DFT results

## (100) NiCuAl₂ surface in Imm2, 8.2 Å film
DFT (PBEsol) results
E_surf: 1.62 J m⁻²

## (100) Ge₂Si surface in C2/m, 17.8 Å film, hydrogen-capped
DFT (PBE) results
ionisation energy: 4.30 eV

## (110) NaBi surface in P4/mmm, 14.4 Å film
DFT (PBE) results
remark: doubtful
DOS within ~0.2 eV of E_F: 0.433 states/eV per atom

## SiSSe in P3m1, sheet, 3 layers
r²SCAN+D3(BJ) results
calculated bandgap energy: 0.54 eV

## CdZn3S2Se2 in P3m1
DFT (PBE) results
E_f: -0.69 eV per atom

## (010) Ge₂STe surface in Cm, 6.0 Å film
r2SCAN meta-GGA results
calculated bandgap energy: 0.94 eV

## diplatinum silicide (Pt₂Si) in Pnma, (010) facet, 3.6 Å film
DFT (PBEsol) results
work function Φ: 5.23 eV
lab value: Pt2Si (I4/mmm): work function = 5.6 eV

## GeSi₃O₈ in C2, N_O (site 2 of 4), 12.5% N
HSE06@PBE results
remark: doubtful
calculated widest gap in the density of states around E_F: 3.060 eV

## (010) HfTiSi₂ surface in Pmc2₁, 5.1 Å film
r2SCAN meta-GGA results
DOS within ~0.2 eV of E_F: 0.976 states/eV per atom

## WMo₃S₈ in P6̄m2, Br_S (site 1 of 4), 12.5% Br
PBE+D3(BJ) results
a-axis lattice constant: 3.156 Å
unit-cell parameter c: 24.74 Å
average bond length at the dopant site (3 nearest neighbors): 2.681 Å
volume change per atom: 2.819 %

## rutile VO2 in P42/mnm
DFT (PBEsol) results
DOS within ~0.2 eV of E_F: 0.507 states/eV per atom
spin polarization near the Fermi level: 82.87 %
largest single-site spin moment (m_max): 1.016 μB

## (101̄0) WZ indium arsenide surface, 3.7 Å film
RPBE results
calculated bandgap energy: 1.59 eV
lab value: InAs (wurtzite, P63mc): band gap = 0.44 eV (nanostructure, 300 K, polarized photocurrent spectroscopy)

## BaSrOI₂ in Ima2
DFT (PBE) results
crystal density: 4.642 g/cm³
mean nearest-neighbor separation: 2.871 Å
a-axis lattice constant: 6.750 Å
unit-cell parameter b: 7.725 Å
unit-cell parameter c: 13.58 Å
mean Sr–neighbor distance (2 nearest neighbors): 2.392 Å

## Mn3Sn in P63/mmc
DFT (PBE) results
E_f: 0.13 eV per atom

## ZnSiS₃ in Cc
DFT (PBE) results
m_e*: 0.63 m_0

## SnHfGeSiO₈ in Pm
DFT (PBEsol) results
incompressibility: 231 GPa

## (100) Pd₂GeSi surface in P2₁, 14.8 Å film
DFT (PBEsol) results
E_surf: 0.82 J m⁻²

## (001) PtPd₂ surface in I4/mmm, 17.8 Å film
DFT (PBEsol) results
remark: doubtful: it includes the strain energy of another functional's geometry
E_surf: 1.93 J m⁻²

## PbSbO2Cl in Cmcm, (100) surface, 8.5 Å film
DFT (PBE) results
calculated bandgap energy: 1.36 eV

## CoNi₂Cu in Pmm2
DFT (PBEsol) results
DOS within ~0.2 eV of E_F: 1.141 states/eV per atom
average v_F: 2.443 10⁵ m/s
spin polarization near the Fermi level: -69.47 %
VRH shear modulus G: 91.33 GPa
isotropic Young's modulus in the Voigt–Reuss–Hill (VRH) scheme: 239.5 GPa
largest single-site spin moment (m_max): 1.671 μB

## magnesium germanium nitride (MgGeN₂) in P3m1
DFT (PBE) results
a-axis lattice constant: 3.245 Å
unit-cell parameter c: 5.418 Å
crystal density: 4.201 g/cm³
mean nearest-neighbor separation: 1.898 Å
minimum distance between any two atoms: 1.786 Å
lab value: MgGeN2 (Pna21): density = 4.41 g/cm³ (X-ray density, X-ray powder diffraction)

## CdMgS2 in P3m1, neutral O interstitial, 36-atom cell
HSE06@PBE results
calculated widest gap in the density of states around E_F: 2.920 eV
calculated HOMO-LUMO gap: 2.920 eV

## trigonal iridium ditelluride, freestanding sheet, 2 layers
DFT-LDA results
work function Φ: 5.05 eV
lab value: IrTe2 (P-3m1): work function = 5.3 eV (single crystal, (001) face, 298 K, photoemission secondary-electron edge)

## Na₂Pt₄Se₃S₃ in Cm
DFT (PBE) results
mean Na–neighbor distance (6 nearest neighbors): 3.155 Å